Simulation summary

r²SCAN predicts that V5W2Fe [I4/mmm] has a volume of 13.7 Å³/atom.

r²SCAN+rVV10 gives Br8 Nb4 S9 [I4mm] a volume of 27.0 Å³/atom.

r²SCAN predicts that Ir7 Ru3 [C2/m] has a volume of 14.0 Å³/atom.

r²SCAN+rVV10 predicts that Tl2Sn2S5 [C2/c] has a volume of 26.0 Å³/atom. Experimentally, Tl2Sn2S5 (C2/c) has a volume of 25.97 Å³/atom (diffraction).

r²SCAN gives Ga3 Ti12 Zn1 [P4/mmm] a volume of 16.2 Å³/atom.

r²SCAN gives As1 Ca1 Pd1 [P-6m2] a volume of 21.2 Å³/atom.

r²SCAN gives Ga10 La2 Ni1 [I4/mmm] a volume of 18.9 Å³/atom.

r²SCAN predicts that Au1 Ge1 Sr1 [P63/mmc] has a volume of 25.5 Å³/atom.

r²SCAN+rVV10 gives As1 Ba4 H5 [C2/m] a volume of 24.7 Å³/atom.

r²SCAN predicts that Au1 Mg1 Pt1 Zn1 [F-43m] has a volume of 15.5 Å³/atom.

r²SCAN gives Ag1 Ga8 Pd2 [C2/m] a volume of 17.7 Å³/atom.

r²SCAN+rVV10 predicts that As1 La1 Te1 Y1 [R3m] has a volume of 29.0 Å³/atom.

r²SCAN predicts that Mg4 N8 Nb3 Zr1 [R-3m] has a volume of 10.7 Å³/atom.

r²SCAN+rVV10 gives RbPaSe2 [R-3m] a volume of 30.5 Å³/atom.

r²SCAN+U gives Cl1 Cs1 K2 Mn3 O14 P4 [P2/c] a volume of 15.3 Å³/atom. When Cl1 Cs1 K2 Mn3 O14 P4 (P2/c) is measured, the volume is 15.28 Å³/atom (293 K, diffraction).

r²SCAN+rVV10 gives C14H12N4O3S [P21] a volume of 9.4 Å³/atom.